DFT results

According to optB88-vdW, C5H3ClN2O2 (P1) (at 6 GPa) has a mean atomic volume of 9.2 Å^3/atom. Experiment gives C5H3ClN2O2 (P1) at ambient pressure a volume of 11.50 Å³/atom (100 K, diffraction).
At the PET-OMat-S (machine-learned potential) level, NiMgO2 (Pmmm) (ε_[001] = -1.5%, uniaxial) shows a mean atomic volume of 9.5 Å^3/atom.
At the PET-MAD-S 1.6 (machine-learned potential) level, Os2TiGe (Fm-3m) shows a mean atomic volume of 14.1 Å^3/atom.
According to r2SCAN, RhZn6Ti (Fm-3m) has a mean atomic volume of 14.1 Å^3/atom.
According to r2SCAN+D3(BJ), PtCl3I (C2/m) (+1.2% biaxial strain parallel to (001)) has a mean atomic volume of 25.2 Å^3/atom.
At the HSE06 level, Co4Sc2BCSi2 (Amm2) shows a mean atomic volume of 11.2 Å^3/atom.
At the r2SCAN level, SnO2 (P6_322) shows a mean atomic volume of 24.2 Å^3/atom. Experimentally, SnO2 (P42/mnm) has a volume of 11.92 Å³/atom (diffraction).
According to SCAN0, ordered Sn0.125Si0.875 (R3) (+4.5% biaxial strain parallel to (0001)) has a mean atomic volume of 20.6 Å^3/atom.